Simulation summary

ZrS2, sheet, +0.75% uniaxial strain along a shortest lattice vector by WC => EA 5.33 eV
Bi2Te3 in R-3m by PBE+D3(BJ) => calculated minimum direct energy gap 0.229 eV [lab value: smallest direct gap = 0.18 eV]
NbWGeSi3 in Cm by PBEsol => mean density of states in a window of roughly ±0.2 eV centred on E_F 0.260 states/eV per atom
ScSbSeTe₂, freestanding sheet, +1% uniaxial strain along a shortest lattice vector by PBE (remark: doubtful: the k-points may have missed a band edge, or a crossing of bands) => VBM depth below vacuum 5.80 eV
ordered GaP₀.₁₂₅As₀.₈₇₅ in Cm, +5.4% shear strain between [001] and [010] by HSE06@PBE => calculated E_gap 0.70 eV
NbMnC in Pnc2 by r2SCAN => mean density of states in a window of roughly ±0.4 eV centred on E_F 0.483 states/eV per atom, spin polarisation in the vicinity of the Fermi level 7.02 %, maximum local spin moment 2.431 μB
indium gallium nitride (InGa₂N₃) in P3m1, +1% biaxial strain in the (0001) plane by PBEsol => a-axis lattice constant 3.325 Å, lattice constant c 16.12 Å, mass density 6.377 g/cm³, mean NN distance 1.976 Å, shortest center-to-vertex distance in the Ga coordination polyhedron 1.928 Å, distance from gallium to the furthest atom in its first coordination sphere 2.009 Å
TiSiO₄ (titanium orthosilicate) in P2 by LDA (remark: doubtful: it includes the strain energy of another functional's geometry) => formation energy from the elements -3.07 eV atom⁻¹
SnPbO2 in P4/nmm by rev-vdW-DF2 => formation energy from the elements -1.34 eV atom⁻¹
W4S3Se5 in P3m1, -2% biaxial strain in the (0001) plane by rev-vdW-DF2 => calculated E_gap 0.88 eV
ordered Mg₀.₅Cd₀.₅Se₀.₂₅Te₀.₇₅ in Cm, -0.8% uniaxial strain along [001] by r2SCAN => a-axis lattice constant 16.70 Å, b lattice parameter 4.538 Å, lattice constant c 7.751 Å, mass density 4.688 g/cm³, mean NN distance 2.713 Å, shortest center-to-vertex distance in the Se coordination polyhedron 2.636 Å
InGa₂As₂Sb in I4̄m2, +1.2% shear strain between [110] and [001] by PBEsol => strain energy 0.473 meV per atom, shear stress 0.482 GPa
nickel manganese sulfide (Ni₆MnS₈) in Fm3̄m by PBE => average volume per atom 14.2 A^3/atom
cadmium tin oxide (Cd₂Sn₃O₈) in C2/m by LDA (remark: doubtful) => directional harmonic mean hole mass ⟨1/m_h*⟩⁻¹ 1.805 m_0
ordered InP₀.₅Sb₀.₅ in P3m1 by PBEsol => average volume per atom 29.7 A^3/atom
SnSi3Ge4 in Pmm2 by GFN1-xTB (tight binding) => average volume per atom 24.1 A^3/atom
Al3PAs2 in I-4m2 by LDA (VWN) => directional harmonic mean hole mass ⟨1/m_h*⟩⁻¹ 0.252 m_0
tin silicide (Sn₅Si₇) in Cm, +2% biaxial strain in the (001) plane, other dimensions held by r2SCAN => strain energy 10.06 meV per atom, average in-plane stress (tensile positive) 3.017 GPa
cubic gallium phosphide, +2.4% biaxial strain in the (001) plane by HSE06@PBE => calculated E_gap 1.91 eV [lab value: GaP (F-43m): band gap = 2.24 eV (p-type)]
ruthenium lead tantalum oxide (RuPb₂TaO₆) in Fm3̄m by SevenNet-l3i5 (machine-learned potential) (remark: without LO-TO splitting) => maximum zone-center phonon frequency (no LO-TO splitting) 824 cm⁻¹
Bi2Sb4Se3Te6, sheet by HSE06 => calculated minimum direct energy gap 1.334 eV
bcc potassium by r²SCAN+D3(BJ) => mean density of states in a window of roughly ±0.2 eV centred on E_F 0.692 states/eV per atom, average Fermi velocity 9.021 10⁵ m/s, Hill-averaged shear modulus G_H 1.35 GPa, Young's modulus E in the Hill approximation 3.60 GPa, C11 4.19 GPa, C12 3.33 GPa [lab value: shear modulus = 1.27 GPa (bcc, 90 K), Young's modulus = 3.52 GPa, C11 = 3.7 GPa (300 K), C12 = 3.15 GPa (bcc, single crystal, 295 K)]
intermetallic MnPtPdNi in Pmmm by PBEsol => a-axis lattice constant 3.658 Å, b lattice parameter 3.790 Å, lattice constant c 3.817 Å, mass density 13.03 g/cm³, mean NN distance 2.633 Å, shortest center-to-vertex distance in the Pd coordination polyhedron 2.633 Å
ordered Ba₀.₅Sr₀.₅HfO₃ in Fm3̄m by PBEsol (remark: without LO-TO splitting) => maximum zone-center phonon frequency (no LO-TO splitting) 841 cm⁻¹